DFT results

rVV10 gives GeBi2Se4 (R-3m) (pressure: 1.5 GPa) a volume of 27 Å³ per atom.

PET-OMAD-S (machine-learned potential) predicts that Zr2CdZn6 (P6/mmm) has a bulk modulus of 88 GPa.

r2SCAN+D3(BJ) predicts that Hf2NbSe6 (R-3) has an energy of formation of -1.3 eV per atom.

r²SCAN predicts that IrAg3 (Pm-3m) has a volume of 16 Å³ per atom.

r²SCAN gives CaTiF6 (Fm-3m) an energy of formation of -3.9 eV per atom.

r2SCAN+D3(BJ) predicts that C2F6S (P2_1/m) (pressure: 2 GPa) has a calculated smallest direct gap of 5.450 eV.

r²SCAN predicts that Rb2CrH5 (P4/mmm) (remark: not the ground state) has a largest spin moment on one atom of 2.354 μB.

AM05 predicts that HgCd4Se5 (R3m) has an energy of formation of -0.5 eV per atom.

TM gives Sc2AlN3 (I4/mmm) (biaxially strained by -1% in the (001) plane) an energy relative to the unstrained cell of 3.184 meV/atom and a mean in-plane stress, positive in tension of -4.506 GPa.

rVV10 gives ScGeSe3 (Cmc2_1) (biaxially strained by +0.5% in the (010) plane) a lowest optical phonon at the zone centre (negative if imaginary) of 29.47 cm⁻¹.

r²SCAN predicts that Ga3AlP2As2 (P3m1) has a static permittivity of 11.

mTASK gives Na2Li2SSe (P4mm) (remark: doubtful) a mean electron mass of 0.65 electron masses.

r2SCAN+D3(BJ) predicts that Hf4ZnP (I422) has an energy of formation of -0.7 eV per atom.

PET-OMat-S (machine-learned potential) predicts that Ba3AsBr3 (Pm-3m) has a volume of 42 Å³ per atom.

r²SCAN gives TlCdRhCl6 (P312) a mean electron mass of 1.30 electron masses.

r²SCAN predicts that OsPd5 (Cmmm) has a lowest optical phonon at the zone centre (negative if imaginary) of 120.7 cm⁻¹.

r²SCAN gives B4Al3NP6 (R3m) a density of 2.762 g/cm³, a mean distance to the nearest neighbour of 1.981 Å, a lattice constant a of 3.363 Å, a lattice constant c of 59.66 Å and a mean distance from the B site to its first shell of neighbours of 1.989 Å.

PBEsol gives beta-cristobalite SiO2 (I-42d) a volume of 15 Å³ per atom. As measured, SiO2 (P3121) has a volume of 12.58 Å³/atom (diffraction).

LDA gives YMnFeAl2C (Pmmm) (remark: doubtful: it includes the strain energy of another functional's geometry) an energy of mixing from YMn2Al2C and YFe2Al2C in the P4/mmm structure of 4.523 meV/atom.

HSE06 predicts that FeRu3Al4 (P4/mmm) has a lowest optical phonon at the zone centre (negative if imaginary) of 78.54 cm⁻¹.

HSE06 gives half-Heusler HfPtGe an energy of formation of -1.1 eV per atom.

PET-OMat-S (machine-learned potential) predicts that Ba2ZnCuP2 (P-6m2) has a bulk modulus of 53 GPa.

r²SCAN gives W4Ag (I4/m) a resistivity from phonons at 300 K (in the basal plane) of 44.49 μΩ cm, a resistivity from phonons at 300 K (along c) of 29.05 μΩ cm, an electron-phonon coupling constant λ of 0.749 and an electrons' mean free path at 300 K of 3.321 nm.

r²SCAN predicts that K2LiInBr2Cl4 (P1) has an energy of formation of -1.8 eV per atom.

PBEsol gives In3WTe2 (I4/mmm) a density of 7.964 g/cm³, a mean distance to the nearest neighbour of 2.831 Å, a lattice constant a of 3.755 Å, a lattice constant c of 23.17 Å and a mean distance from the W site to its 6 nearest neighbours of 2.695 Å.

PET-OMat-S (machine-learned potential) predicts that Ta10VMo (C2/m) (remark: without LO-TO splitting) has a top optical phonon of 202 cm⁻¹.

PET-OMat-S (machine-learned potential) gives Ba2RuRhGe2 (P-4m2) a volume of 28 Å³ per atom.

HSE06 predicts that Ta2CoNi3 (R-3m) has a density of states within about 0.2 eV of the Fermi level of 0.767 states/eV per atom.

HSE06 gives Ir7Zn (Fm-3m) (remark: without LO-TO splitting) a top optical phonon of 214 cm⁻¹.

r²SCAN gives Sr2CuGa3 (Pmm2) a density of states within about 0.2 eV of the Fermi level of 0.595 states/eV per atom, a Drude plasma energy (mean over directions) of 4.316 eV and a resistivity times mean free path, ρλ (mean over directions) of 16.45 10⁻¹⁶ Ω m².

HSE12s+SOC gives ZrIrPtZn (I-4m2) a volume of 16 Å³ per atom.

PBEsol gives AlGa3P4 (P3m1) a volume of 20 Å³ per atom.